First-principles data

- rhombohedral InGa6As7 in R3m, No. 160: MACE-MPA-0 (machine-learned potential) volume per atom 25 Å³ per atom
- NbCoNiAl in F-43m: revTPSS (remark: doubtful: the cell isn't fully relaxed) elastic stiffness constant C12 189.7 GPa, elastic stiffness constant C44 112.1 GPa, largest single-site spin moment (m_max) 0.899 μ_B, ν (Hill average) 0.382, polycrystalline P-wave velocity 5.923 km s⁻¹, speed of sound (shear waves, polycrystal) 2.590 km s⁻¹
- trigonal CdZn2Se3 in P3m1, No. 156: PBEsol volume per atom 24 Å³ per atom
- orthorhombic LuVAsO in Pmma, No. 51: r²SCAN unit-cell edge length a 5.721 Å, b-axis lattice constant 4.063 Å, unit-cell edge length c 6.158 Å, density 7.351 g/cc, mean nearest-neighbor separation 2.254 Å
- tetragonal Cs2RhCl2Br4 in I4/mmm, No. 139: SevenNet-0 (machine-learned potential) bulk modulus B0 9 GPa
- cubic CmPd3 in Pm-3m, No. 221, +3% [110] uniaxial strain, lateral dimensions fixed: rVV10 theoretical band-gap energy 0.0 eV
- orthorhombic ZrCoSi in Pnma, No. 62: HSE06 volume per atom 14 Å³ per atom
- tetragonal La2HfRh4Si3 in P-4m2, No. 115: BEEF-vdW theoretical band-gap energy 0.0 eV
- monoclinic FeMn2S4 in C2/m, No. 12: rev-vdW-DF2+SOC total magnetic moment per atom 0.3 μB/atom
- tetragonal CuAgB2Se4 in I-4, No. 82: LDA volume per atom 17 Å³ per atom
- triclinic CuGaCl3Br in P1, No. 1: r²SCAN (remark: without LO-TO splitting) highest phonon wavenumber at q = 0 (without LO–TO splitting) 351 cm-1
- cubic TaCoCu4 in F-43m, No. 216: SevenNet-l3i5 (machine-learned potential) polycrystalline P-wave velocity 5.276 km s⁻¹, speed of sound (shear waves, polycrystal) 2.080 km s⁻¹, elastic Debye temperature θD 302.2 K
- cubic ZrCu4Ga in F-43m, No. 216: PBEsol ν (Hill average) 0.427
- rhombohedral PtPd3Ga4 in R3, No. 146: vdW-DF3-opt2 electronic DOS in a window of about ±0.2 eV centered on the Fermi energy 0.251 states/eV per atom
- tetragonal PuPt3 in P4/mmm, No. 123: LDA (remark: not the ground state) total magnetic moment per atom 0.0 μB/atom
- orthorhombic Ba3O in Cmme, No. 67: LDA electronic DOS in a window of about ±0.2 eV centered on the Fermi energy 1.196 states/eV per atom
- tetragonal Hg2PoTe in P4/mmm, No. 123, +3% [110] uniaxial strain, lateral dimensions fixed: LDA electronic DOS in a window of about ±0.2 eV centered on the Fermi energy 0.583 states/eV per atom, average Fermi velocity 7.499 10⁵ m/s, uniaxial stress σ (positive in tension) 3.364 GPa
- N-Nb2O5, +3% isotropic strain within the (100) plane: HISS theoretical band-gap energy 3.5 eV; vs expt.: unstrained Nb2O5 (amorphous): band gap = 3.4 eV
- trigonal ZnB2C8N8 in P-3m1, No. 164: PET-MAD-S 1.6+D3(BJ) (machine-learned potential) ΔHf 0.2 eV/atom
- trigonal RaMgPH in P3m1, No. 156: r²SCAN+SOC hole effective mass (harmonic mean over directions) 0.840 mₑ
- trigonal InSbSe3 in P3m1, No. 156: r²SCAN+D3(BJ) volume per atom 26 Å³ per atom
- orthorhombic CoNiSi4 in Pmmn, No. 59, -3% isotropic strain within the (100) plane: LAK electronic DOS in a window of about ±0.4 eV centered on the Fermi energy 0.172 states/eV per atom
- monoclinic SiO2 in P21/c, No. 14, -3% isotropic strain within the (001) plane: r²SCAN (remark: doubtful) theoretical Eg^dir 6.579 eV; vs expt.: unstrained SiO2 (P42/mnm): optical gap = 8.75 eV (single crystal, 290 K, optical absorption threshold)
- TaNiPt in C2/m, at 1.5 GPa: TM (remark: doubtful: the average over energy may be far from the value at the Fermi level itself, and can even change the other way) electronic DOS in a window of about ±0.4 eV centered on the Fermi energy 0.464 states/eV per atom